Computed values

crystal	space group	case	measured	theory	remark	result
orthoferrite SmFeO3	Pnma	-	ordered moment 3.692 μB (single crystal, for Fe, single-crystal neutron diffraction at 300 K)	r2SCAN+D3	4f moments left out	m_spin(Fe) 3.79 μ_B
eskolaite (Cr2O3)	-	-	band gap 3.5 eV (eskolaite)	r2SCAN+rVV10	-	calculated bandgap 2.58 eV
SnCs2P2Se6	P2_1/c, No. 14	-	-	HSE06	-	cell parameter a 10.334 Å; lattice parameter b 13.262 Å; cell parameter along the c axis 11.495 Å; β 94.90 deg
titanite (TiCaSiO5)	C2/c, No. 15	-	bulk modulus 131.4 GPa (titanite A2/a, isothermal, high-pressure A2/a phase, fit to data above 3.6 GPa, K' fixed at 4, high-pressure X-ray diffraction)	r2SCAN, Reuss's bound at 300 K	-	compression modulus 127 GPa
CdO	Fm-3m, No. 225	-	zone-centre LO phonon 527 cm⁻¹ (cubic)	PBEsol	the same as its TO mode, since it is a metal in this method	Γ-point LO phonon wavenumber 253 cm-1
L21 SnVFe2	-	-	-	HSE06	-	m_spin(Fe) 2.77 μ_B; m_spin(V) 0.00 μ_B
DyAs	Fm-3m, No. 225	-	a = 5.794 Å (NaCl type)	revPBE	-	cell parameter a 5.857 Å
InBa3S4Cl	I4/mcm, No. 140	after r2SCAN+rVV10 structural relaxation	-	HLE17	-	calculated bandgap 3.43 eV
AuRbCl4	C2/c, No. 15	after r2SCAN+rVV10 structural relaxation	-	DD-r2SCANH with spin-orbit coupling	-	calculated lowest direct bandgap 4.41 eV
Al20V2La	Fd-3m, No. 227	-	-	PBE	-	formation energy from the elements -0.21 eV/atom
CsOs2O6	Fd-3m	-	a = 10.148 Å (beta-pyrochlore, cubic, 300 K, powder XRD)	HSE06+D3	-	cell parameter a 10.088 Å
Na2Ga2GeS6	Fdd2	on the r2SCAN structure	band gap 3.1 eV (orthorhombic)	DD-RSH-CAM with spin-orbit coupling	-	calculated lowest direct bandgap 4.84 eV
CsCl-type PtSc	-	-	formation enthalpy -209.6 kJ/mol	PBE+D3	-	formation energy from the elements -1.24 eV/atom
H4B2O4	P2_1/c, No. 14	-	-	rev-vdW-DF2	-	calculated lowest direct bandgap 4.64 eV
MgAgAs-type PdErSb	-	-	a = 6.472 Å (single crystal, single-crystal X-ray diffraction)	HSE06	-	cell parameter a 6.512 Å
D024 Pd3Hf	P6_3/mmc, No. 194	-	volume 15.57 Å³/atom (diffraction)	rev-vdW-DF2	-	atomic volume 15.8 A^3/atom
Lu5Ge3	P63/mcm	-	formation enthalpy -744.8 kJ/mol (298.15 K)	vdW-DF-cx	-	formation energy from the elements -0.83 eV/atom
half-Heusler BiPdLa	-	-	-	SCAN	-	atomic volume 27.2 A^3/atom
LiNiPO4	Pnma	-	-	r2SCAN0	-	formation energy from the elements -2.45 eV/atom
CoSb3	Im-3, No. 204	-	volume 23.69 Å³/atom (diffraction)	vdW-DF2	-	atomic volume 26.5 A^3/atom
marcasite-type FeSe2	Pnnm, No. 58	-	-	r2SCAN+D3	-	m_spin(Fe) 0.00 μ_B
L12 Ni3Si	-	-	formation enthalpy -35.5 kcal/mol (298 K)	B3LYP	-	formation energy from the elements -0.29 eV/atom
CaCl2-type CaBr2	Pnnm, No. 58	-	a = 6.584, b = 6.871, c = 4.342 Å (diffraction, on the paper's own axes)	revTPSS	-	cell parameter a 6.646 Å; lattice parameter b 6.926 Å; cell parameter along the c axis 4.370 Å
ScNdO3	Pnma, No. 62	-	-	AM05	-	second-order elastic constant C33 284 GPa; second-order elastic constant C44 85.1 GPa; second-order elastic constant C66 102 GPa